Computed values

- Na2RuNbO6 (Imma): r²SCAN volume 13.5 Å³/atom
- O5SiSr3 (P4/ncc): r²SCAN volume 14.5 Å³/atom; vs lab value: volume = 14.32 Å³/atom (diffraction)
- BaO2Rb2 (P-3m1): r2SCAN+rVV10 volume 24.2 Å³/atom
- As4K12O17 (P1): r2SCAN+rVV10 volume 17.3 Å³/atom
- ordered GeTe0.25Se0.75 (P6_3mc): r2SCAN+rVV10 volume 25.0 Å³/atom
- Zr3N4 (P21/m): r²SCAN volume 12.7 Å³/atom; vs lab value: Zr3N4 (I-43d): volume = 10.94 Å³/atom (diffraction)
- HgMn6O13 (R-3): r2SCAN+U volume 12.5 Å³/atom
- Ge2Li2Mg3Se8 (Pc): r²SCAN volume 25.3 Å³/atom
- Ge7O48OsTi16 (P222): HSE06 volume 19.8 Å³/atom
- SrY2ThTe6 (C2/m): r2SCAN+rVV10 volume 37.0 Å³/atom
- Co8Mn4NbSb8Ta3 (C2): r²SCAN volume 17.1 Å³/atom
- Hg3Rh8Sc6 (P4/mmm): r²SCAN volume 17.3 Å³/atom
- SbSiZr (Pnma): r²SCAN volume 20.6 Å³/atom
- BeB2O4 (P1): r²SCAN volume 7.1 Å³/atom
- CTc3 (P-6m2): GGA-PBEsol volume 11.9 Å³/atom
- Ga6InO28Si8Tc (P1): r²SCAN volume 11.2 Å³/atom